{"compound": "KLi2Bi intermetallic", "space_group": "Pmmn", "method": "r2SCAN", "cell volume per atom [Å³ per atom]": 29.1}
{"compound": "indium chromium oxide InCrO2", "space_group": "R-3m", "method": "MACE-MPA-0 (machine-learned potential)", "cell volume per atom [Å³ per atom]": 13.5}
{"compound": "Pt2FePd5 intermetallic", "space_group": "I4/mmm", "method": "PET-OMat-S (machine-learned potential)", "cell volume per atom [Å³ per atom]": 15.0}
{"compound": "InAl2BSb4", "space_group": "Amm2", "method": "PBEsol", "cell volume per atom [Å³ per atom]": 27.4}
{"compound": "zirconium copper germanide Zr3Cu4Ge2", "space_group": "P-62m", "method": "PET-MAD-S 1.6 (machine-learned potential)", "cell volume per atom [Å³ per atom]": 15.8}
{"compound": "Ba2EuCaMg2 intermetallic", "space_group": "I4/mmm", "method": "MACE-MPA-0 (machine-learned potential)", "remark": "not the ground state", "cell volume per atom [Å³ per atom]": 41.8}
{"compound": "LaIBr2", "space_group": "Cmc2_1", "system": "+1% uniaxial strain along [100]", "method": "HSE06+D3(BJ)", "cell volume per atom [Å³ per atom]": 32.7}
{"compound": "barium fluorozirconate (BaZrF6)", "space_group": "Cmme", "method": "r²SCAN+D3(BJ)", "cell volume per atom [Å³ per atom]": 14.8, "expt.": "volume 15.02 Å³/atom (293 K, diffraction)"}